Computed values

In the lab, Cl3CsIn (charge-ordered distorted double perovskite, I4/m) shows an optical gap of 3.0 eV (300 K, optical absorbance). We ran HSE on Cl3CsIn (Fm-3m) and found that its calculated least direct gap is 2.86 eV.
When LiAuS2 (C2/m) is calculated with HSE, the calculated least direct gap is 1.86 eV, the density is 5.71 g/cm³ and the energy above competing phases is 63 meV/atom.
We ran r2SCAN+U on F3Ni (C2/m) and found that its calculated least direct gap is 0.77 eV.
When MoNbO4Rb (Pm) (non-spin-polarized) is calculated with r2SCAN+rVV10, the calculated least direct gap is 1.55 eV.
We ran HSE on K2Ti2O3S2 (C2/m) and found that its calculated least direct gap is 3.18 eV.
When ClFO2 (P1) is calculated with r2SCAN+rVV10, the calculated least direct gap is 4.06 eV.
We ran HSE on CsNb2NdO7 (P4/mmm) (remark: 4f levels left out) and found that its calculated least direct gap is 3.33 eV.
When RbBi (P212121) is calculated with HSE06+D3, the calculated least direct gap is 0.98 eV, the density is 5.95 g/cm³ and the energy above competing phases is -20 meV/atom.
We ran HSE on RbPbLuF6 (P-6) and found that its calculated least direct gap is 6.15 eV.
When TlCl2 (I41/a) is calculated with HSE, the calculated least direct gap is 3.09 eV.
Measurements on As2Te3 (P21/c) find a band gap of 1.0 eV. We ran HSE on As2Te3 (P21/c) and found that its calculated least direct gap is 1.29 eV.
When Ca4MnSe5 (R-3m) is calculated with r2SCAN+rVV10, the calculated least direct gap is 2.24 eV.